DFT results

When orthorhombic PtNiAl2 in Pmn2_1 is calculated with PET-MAD-S 1.6 (machine-learned potential), the cell volume per atom is 14 A^3/atom.
When hexagonal WO3 in P6/mmm is calculated with GGA-PBEsol, the cell volume per atom is 15 A^3/atom. As measured, it has a volume of 14.99 Å³/atom (diffraction).
We ran r²SCAN on MgSiN2 in P-6m2 and found that its cell volume per atom is 13 A^3/atom.
When orthorhombic MnFeNi2 in Pmm2 (under uniaxial strain of -3.6% in the [100] direction) is calculated with MACE-MPA-0 (machine-learned potential), the cell volume per atom is 11 A^3/atom.
We ran rVV10 on orthorhombic Pd2SnGe in Pmn2_1 (under uniaxial strain of -3% in the [100] direction) and found that its cell volume per atom is 19 A^3/atom.
When rock-salt AlAs in Fm-3m is calculated with MS2, the cell volume per atom is 18 A^3/atom. When AlAs (F-43m) is measured, the volume is 22.67 Å³/atom (diffraction).
We ran rev-vdW-DF2 on trigonal Sn3Nb3C4Ge2 in P3m1 and found that its cell volume per atom is 18 A^3/atom.
When Ga2AlInO6 in R3 (-2% biaxial strain in the (0001) plane) is calculated with GGA-PBE, the cell volume per atom is 10 A^3/atom.
When brookite TiO2 is calculated with GFN1-xTB (tight binding), the cell volume per atom is 10 A^3/atom. Experimentally, it has a volume of 10.72 Å³/atom (diffraction).
We ran GGA-PBEsol on ZrN in P63/mmc (started as P63/mmc) and found that its cell volume per atom is 12 A^3/atom. When ZrN (Fm-3m) is measured, the volume is 11.99 Å³/atom (diffraction).
We ran PET-MAD-S 1.6 (machine-learned potential) on orthorhombic VHfSi2 in Pmmm and found that its cell volume per atom is 15 A^3/atom.
We ran GGA-PBE on ZrGe4SiN8 in C2/m and found that its cell volume per atom is 11 A^3/atom.